Calculated properties

Crystal  Space group  Case  Functional  Remark  Result  measured
MnFeNi6  P4/mmm  -  WC  -  electronic DOS in a window of about ±0.2 eV centered on the Fermi energy 0.743 states/eV per atom; spin polarization near E_F -38.08 %; largest local magnetic moment (spin contribution) 3.252 μB  -
TiV3O6 (titanium vanadium oxide)  R3  -  vdW-DF-cx  -  magnetic moment per atom 0.1 μB/atom  -
CuC5N3H4S  P21  (001) in-plane biaxial strain of +0.5%  PBE+D3(BJ)  -  unit-cell parameter a 3.755 angstrom; b-axis length 10.61 angstrom; c 8.124 angstrom; D_calc 2.095 g cm⁻³; mean NN distance 1.235 angstrom; min. Cu–1NN distance 1.886 angstrom  -
intermetallic TaWAl6  P-6m2  -  PET-OMat-S (machine-learned potential)  without LO-TO splitting  maximum zone-center phonon frequency (no LO-TO splitting) 367 cm^-1  -
CuGaI4 (copper gallium iodide)  P2/m  pressurized to 4.5 GPa  PBE+D3(BJ)  -  V/N 27 Å3/atom  CuGaI4 (I-4) at ambient pressure: volume 35.91 Å³/atom (diffraction)
Sc3InN4 (scandium indium nitride)  P21/m  under uniaxial strain of +1.5% in the [100] direction, other dimensions fixed  SevenNet-l3i5+D3(BJ) (machine-learned potential)  -  strain energy 2.777 meV per atom; σ (uniaxial, tension positive) 5.021 GPa  -
Ag5Cl3I2  Immm  (001) in-plane biaxial strain of +3%  PET-OMat-S (machine-learned potential)  -  V/N 25 Å3/atom  -
Hf2TiN3 (hafnium titanium nitride)  P-3m1  -  GGA-PBEsol  -  electronic DOS in a window of about ±0.2 eV centered on the Fermi energy 0.352 states/eV per atom  -
MoCo2  P63/mmc  -  GGA-PBEsol  -  elastic stiffness c33 528.1 GPa; elastic stiffness c44 105.3 GPa; Poisson's ratio from the Hill-averaged bulk and shear moduli 0.301; speed of sound (longitudinal, polycrystalline) 6.849 km s⁻¹; polycrystalline shear wave velocity 3.655 km s⁻¹; Debye temperature derived from elastic moduli 538.0 K  -
intermetallic CeRhIn5  P4/mmm  -3.6% biaxial strain parallel to (001), zero out-of-plane strain  GGA-PBEsol  -  magnetic moment per atom 0.1 μB/atom  -
Al3Se2S  -  ultrathin sheet  r2SCAN+D3(BJ)  -  EA 3.8 eV  -
LuCo7O12 (lutetium cobalt oxide)  Immm  -  r²SCAN  -  magnetic moment per atom 0.1 μB/atom  -